Calculated properties

SnSi7 (P3m1), (0001) biaxial strain, ε = -1% by DFT-PBEsol => density of states within about 0.2 eV of the Fermi level 0.112 states/eV per atom, energy relative to the unstrained cell 2.690 meV/atom, mean in-plane stress, positive in tension -1.933 GPa
TaVS5 (Pm), at a pressure of 1.5 GPa by DFT (LDA) => density of states within about 0.2 eV of the Fermi level 0.475 states/eV per atom
FeNiB2 (Pmc21), -0.8% uniaxial strain parallel to [010] by DFT (LDA) (remark: doubtful) => density of states within about 0.2 eV of the Fermi level 0.233 states/eV per atom
hexagonal Fe3Sn, ↑↓↑↓ spin stacking of (0001) planes by DFT-PBE => density of states within about 0.2 eV of the Fermi level 0.944 states/eV per atom, largest spin moment on one atom 2.157 μB, energy relative to the ferromagnetic start 174.4 meV per Fe atom; vs experiment: Fe3Sn (P63/mmc): ordered moment 2.2 μB (for Fe, saturation magnetisation)
ZrSi2 (I4/mmm) by DFT-r2SCAN => density of states within about 0.2 eV of the Fermi level 0.711 states/eV per atom, mean Fermi velocity 5.143 10⁵ m/s
Pb2TeS (Fmmm) by DFT-r2SCAN => density of states within about 0.2 eV of the Fermi level 0.161 states/eV per atom
Li3Ga (Fm-3m), in the Li3Ag lattice by DFT (LDA) => density of states within about 0.2 eV of the Fermi level 0.385 states/eV per atom, mean Fermi velocity 8.214 10⁵ m/s, shear modulus (Hill average) 18.50 GPa, Young's modulus (Hill average) 45.42 GPa, elastic constant C11 37.55 GPa, elastic constant C12 22.92 GPa
CuAuSn6Bi2 (C2) by AM05 => density of states within about 0.2 eV of the Fermi level 0.464 states/eV per atom
RuCoAl2 (P4/mmm), in the RuRhAl2 lattice by WC => density of states within about 0.2 eV of the Fermi level 0.621 states/eV per atom, mean Fermi velocity 3.944 10⁵ m/s, largest spin moment on one atom 0.000 μB
Sn4Ge3Si3 (R3m), +5.4% shear deformation between [11-20] and [0001] by revTPSS => density of states within about 0.2 eV of the Fermi level 0.124 states/eV per atom
B27 TiSi by DFT-r2SCAN => density of states within about 0.2 eV of the Fermi level 0.271 states/eV per atom
TiNbCu2 (Pmm2), at a pressure of 4 GPa by WC => density of states within about 0.2 eV of the Fermi level 0.707 states/eV per atom, mean Fermi velocity 3.869 10⁵ m/s